Simulation summary

Task: estimate the r²SCAN result for ordered Mg₀.₅Zn₀.₅Te (space group P4̄m2, tetragonal) (uniaxial strain ε = -1.2% along [001]).
Answer: computed bandgap energy 2.1 eV

Task: estimate the PBE0 result for Au₂CaSiTe₄ (space group I4̄2m, tetragonal).
Answer: computed bandgap energy 1.7 eV

Task: estimate the GLLB-SC result for NaTe (space group R3m, rhombohedral).
Answer: computed bandgap energy 0.9 eV

Q: What does vdW-DF-cx give for Zr₃S₄Se₂ (space group Cm, monoclinic)?
A: The computed bandgap energy is 0.7 eV.

Experimentally, unstrained Ni3Sn (P63/mmc) has a band gap of 0 eV (metallic, no gap).
Task: estimate the SCAN+rVV10 result for Cu3Au-type Ni₃Sn (uniaxial strain ε = +0.8% along [001]).
Answer: computed bandgap energy 0.0 eV

Q: What does HISS+SOC give for Ta₂Nb₂GeSi (space group P4mm, tetragonal) (lattice fixed to that of Ta₂Zr₂GeSi)?
A: The computed bandgap energy is 0.0 eV.

Task: estimate the rMS-RPBEl result for ScBiSb₂Se₂Te₄ (space group Pm, monoclinic).
Answer: computed bandgap energy 0.6 eV

Task: estimate the MS-B86bl result for WGe (space group P2₁3, cubic) (uniaxial strain ε = -3% along [111]).
Answer: computed bandgap energy 0.0 eV